At the HISS level, V substituting for Hf in a sheet of HfTaS2Se2 (1 in 6) shows a theoretical largest gap near EF of 0.948 eV, a theoretical energy gap between occupied and unoccupied states of 0.948 eV, a total spin magnetic moment of the cell of 1 μB and a max. atomic spin moment ms of 2.484 μB.

At the HSE06 hybrid DFT level, SrLaAgS₂Te (Cmcm, No. 63) shows a theoretical largest gap near EF of 1.827 eV and a theoretical energy gap between occupied and unoccupied states of 1.827 eV.

According to BEEF-vdW, a Sr_Cd center in chalcopyrite cadmium silicon diarsenide (1/8 substitution) has a theoretical largest gap near EF of 0.613 eV and a theoretical energy gap between occupied and unoccupied states of 0.613 eV. Measurements on undoped CdSiAs2 (I-42d) find a band gap of 1.6 eV.

According to HSE06 hybrid DFT, a neutral Al vacancy (site 1 of 4) in Ga3Al4As7 (Cm) (28-atom cell) (remark: doubtful: a hybrid seldom loses a moment, so this one has probably kept a false state from its start) has a theoretical largest gap near EF of 1.297 eV, a theoretical energy gap between occupied and unoccupied states of 0.000 eV, a total spin magnetic moment of the cell of 0.000 μB and a max. atomic spin moment ms of 0.001 μB.

According to r2SCAN0, a V_Pb[0] center (site 1 of 3) in Pb₃Cd₃S₄Se₂ (Cm, No. 8) (simulation box of 36 atoms) has a theoretical largest gap near EF of 1.623 eV.

At the HSE06 hybrid DFT level, YSbS₃ (P2₁/m, No. 11) shows a theoretical largest gap near EF of 1.395 eV and a theoretical energy gap between occupied and unoccupied states of 1.395 eV.

At the HSE06 hybrid DFT level, Hf substituting for Sc in Y3ScO6 (Cmc21) (1 in 4) shows a theoretical largest gap near EF of 4.662 eV, a theoretical energy gap between occupied and unoccupied states of 0.671 eV, a total spin magnetic moment of the cell of 1 μB and a max. atomic spin moment ms of 0.163 μB.

At the HSE06 hybrid DFT level, a Si_S center (site 4 of 6) in niobium trisulphide-I (P1̄, No. 2) (1/24 substitution) shows a theoretical largest gap near EF of 0.930 eV and a theoretical energy gap between occupied and unoccupied states of 0.930 eV. Measurements on undoped NbS3 (P-1) find a band gap of 1.0 eV (photoconduction edge).

At the TASK level, hexagonal LiO (P63/mmc) shows a theoretical largest gap near EF of 3.459 eV and a theoretical energy gap between occupied and unoccupied states of 3.459 eV. Measurements on it find an optical gap of 3.0 eV (powder, 295 K, UV/Vis diffuse reflectance).

According to HSE06 hybrid DFT, a neutral Cd vacancy (site 1 of 4) in Mg2Cd4Se3Te3 (Cm) (36-atom cell) has a theoretical largest gap near EF of 1.768 eV and a theoretical energy gap between occupied and unoccupied states of 0.000 eV.

According to r2SCAN+rVV10, a Br_Te center (next to 1 Pt and 2 Sn) in SnPtS₂Te₂ (Pm, No. 6) (1/8 substitution) has a theoretical largest gap near EF of 0.285 eV and a theoretical energy gap between occupied and unoccupied states of 0.000 eV.

According to LC-ωPBE, ZrHgS₂ (R3̄m, No. 166) has a theoretical largest gap near EF of 4.019 eV and a theoretical energy gap between occupied and unoccupied states of 4.019 eV.

At the HSE06+D3(BJ) level, germanium carbide (GeC) (P2/m, No. 10) shows a theoretical largest gap near EF of 0.327 eV and a theoretical energy gap between occupied and unoccupied states of 0.327 eV.

At the r2SCANh level, a Ru_Ga center in gallium monosulfide (GaS) (R3̄m, No. 166) (1/14 substitution) (remark: doubtful: the run may have ended in a false, metastable or unconverged electronic or spin state) shows a theoretical largest gap near EF of 0.726 eV and a theoretical energy gap between occupied and unoccupied states of 0.000 eV. As measured, GaS (3-layer polytype, R-3m) has a band gap of 2.55 eV (film, room-temperature photoluminescence).

According to HSE06+D3(BJ), a Br_Se center (site 2 of 4) in In₂GaSe₂S (P3m1, No. 156) (1/16 substitution) (remark: doubtful) has a theoretical largest gap near EF of 0.696 eV, a total spin magnetic moment of the cell of 0.500 μB and a max. atomic spin moment ms of 0.031 μB.

According to HSE06 hybrid DFT, a Cd_In center in ordered AgIn₀.₅Al₀.₅Te₂ (I4̄, No. 82) (1/5 substitution) has a theoretical largest gap near EF of 1.481 eV and a theoretical energy gap between occupied and unoccupied states of 0.000 eV.